{"formula": "CaMg2Cu2", "sg": "I4/mmm", "xc": "r²SCAN", "volume [Å³/atom]": 20}
{"formula": "hexagonal TaMo3C2N2", "sg": "No. 187", "xc": "r2SCAN+SOC", "volume [Å³/atom]": 10}
{"formula": "rhombohedral LaH2Cl", "sg": "No. 166", "xc": "r2SCAN+D4", "volume [Å³/atom]": 17}
{"formula": "triclinic LaScPt2O8", "sg": "No. 2", "xc": "SevenNet-l3i5 (machine-learned potential)", "remark": "doubtful: it relaxed to a cell whose proportions differ from the given one's by over 8%", "volume [Å³/atom]": 14}
{"formula": "orthorhombic Al5P2As3", "sg": "No. 44", "xc": "GGA-PBEsol", "volume [Å³/atom]": 22}
{"formula": "Nb2CrRu3", "sg": "R-3m", "xc": "GGA-PBEsol", "volume [Å³/atom]": 15}
{"formula": "LaYPt4Ni6", "sg": "Immm", "xc": "r²SCAN", "volume [Å³/atom]": 16}
{"formula": "Ca2HgI4", "sg": "R-3m", "xc": "rVV10", "volume [Å³/atom]": 40}
{"formula": "YAu4Ag2", "sg": "I4/mmm", "xc": "r²SCAN", "volume [Å³/atom]": 19}
{"formula": "rhombohedral Pd3S2", "sg": "No. 155", "xc": "r²SCAN", "volume [Å³/atom]": 17}
{"formula": "orthorhombic SrPF", "sg": "No. 63", "xc": "GGA-PBEsol", "remark": "doubtful: it relaxed to a cell whose proportions differ from the given one's by over 8%", "volume [Å³/atom]": 19}
{"formula": "monoclinic MnGeS4", "sg": "No. 12", "xc": "r2SCAN+rVV10", "volume [Å³/atom]": 19}
{"formula": "tetragonal InAl4PSb4", "sg": "No. 82", "xc": "MACE-MPA-0+D3(BJ) (machine-learned potential)", "volume [Å³/atom]": 28}
{"formula": "hexagonal stannic oxide (SnO2)", "sg": "No. 194", "experimental value": "SnO2 (P42/mnm): volume 11.92 Å³/atom (diffraction)", "xc": "MACE-MPA-0 (machine-learned potential)", "volume [Å³/atom]": 30}
{"formula": "cadmium metagermanate perovskite", "experimental value": "CdGeO3 (C2/c): volume 12.98 Å³/atom (diffraction)", "xc": "GGA-PBEsol", "volume [Å³/atom]": 10}
{"formula": "triclinic Mg2CdHgTe2Se2", "sg": "No. 1", "xc": "WC", "volume [Å³/atom]": 31}
{"formula": "tetragonal Nb5Pt4Cu", "sg": "No. 123", "xc": "SevenNet-0 (machine-learned potential)", "remark": "doubtful: it relaxed to a cell whose proportions differ from the given one's by over 8%", "volume [Å³/atom]": 16}
{"formula": "hexagonal Nb3Hf3GeSi2", "sg": "No. 189", "xc": "GGA-PBEsol", "volume [Å³/atom]": 17}
{"formula": "Cu3TaSSe3", "sg": "R3m", "xc": "BEEF-vdW", "volume [Å³/atom]": 23}
{"formula": "cubic Ni2CuSb", "sg": "No. 225", "xc": "GGA-PBEsol", "volume [Å³/atom]": 13}
{"formula": "HgPbTe2", "sg": "P4/mmm", "xc": "LDA", "volume [Å³/atom]": 29}
{"formula": "InAl4P5", "sg": "I-4", "xc": "r²SCAN", "volume [Å³/atom]": 21}
{"formula": "orthorhombic Ba2LaAcO4I2", "sg": "No. 38", "xc": "MACE-MPA-0 (machine-learned potential)", "volume [Å³/atom]": 27}
{"formula": "orthorhombic Cu2HgSiSe2Te2", "sg": "No. 42", "xc": "r²SCAN", "volume [Å³/atom]": 25}
{"formula": "Cu2ZrS3", "sg": "C2/m", "xc": "r²SCAN", "volume [Å³/atom]": 19}
{"formula": "triclinic digallium pentatelluride (Ga2Te5)", "sg": "No. 2", "xc": "rVV10", "remark": "doubtful: it relaxed to a cell whose proportions differ from the given one's by over 8%", "volume [Å³/atom]": 33}
{"formula": "monoclinic NbW4Mo", "sg": "No. 12", "xc": "PET-OMAD-S (machine-learned potential)", "volume [Å³/atom]": 16}
{"formula": "tetragonal CeTeCl", "sg": "No. 129", "xc": "GGA-PBEsol", "volume [Å³/atom]": 26}
{"formula": "monoclinic ZnCdGe2N4", "sg": "No. 7", "xc": "HSE", "volume [Å³/atom]": 12}
{"formula": "Co5Rh2Ni", "sg": "Cm", "xc": "GGA-PBEsol", "volume [Å³/atom]": 11}
{"formula": "monoclinic Cd2Zn4SSe5", "sg": "No. 8", "xc": "Stillinger-Weber (force field)", "volume [Å³/atom]": 24}
{"formula": "monoclinic Ag7AuCuSn2", "sg": "No. 8", "xc": "GGA-PBEsol", "volume [Å³/atom]": 17}